DFT results

Compound; Space group; Case; Functional; Remark; Result; observed
Ti4Ag4C3; R-3m; (0001) surface, slab: large; r2SCAN; -; adsorption energy E_ads of F at the r2SCAN level -0.49 eV; -
barium ruthenate (BaRuO3); Cmcm, #63; -; r2SCAN; -; V/N 18 Å3/atom; BaRuO3 (R-3m): volume = 13.78 Å³/atom (diffraction)
Fe12CN2; P312, #149; -; r2SCAN; -; E_form 0.1 eV/atom; -
ZrRe3N6; P63/mcm; neutral N vacancy; r2SCAN; -; ΔM_tot per vacancy 0.00 μB; -
CoGa2 (111) surface; P4/mmm, #123; slab: large; BEEF-vdW, on RPBE's structures; -; "H adsorption energy (BEEF-vdW) -0.12 eV; S adsorption energy (BEEF-vdW) -1.30 eV; BEEF-vdW adsorption energy difference (H minus S) 1.17 eV"; -
Sn2Nb2O7; C2/c; -; r2SCAN+rVV10; -; "shear modulus of elasticity 50 GPa; E 129 GPa"; -
gallium selenide (GaSe); P-3m1, #164; element: Ga; r2SCAN, with a core hole; -; "average Ga 2p3/2 binding energy (core-hole method) 1117.26 eV; largest Ga 2p3/2 core-level shift between any two sites 0.00 eV"; -
CaGaGeN3 (100) surface; Cc, #9; -; r2SCAN; may be polar; surface energy σ 1.6 J/m2; -
Ti18Ta2O41; C2, #5; -; r2SCAN+U; the crystal is unstable; energy cost of O2 loss 2.46 eV per molecule; -
NaCa4Ag2Te6 (01-13) surface; P-3m1, #164; -; r2SCAN; -; WF 5.0 eV; -
Pt2CuIn; P4/mmm, #123; -; r2SCAN; -; net magnetization 0.0 μB/atom; -
BaCuGe (10-11) surface; P63/mmc, #194; -; r2SCAN; -; WF 2.9 eV; -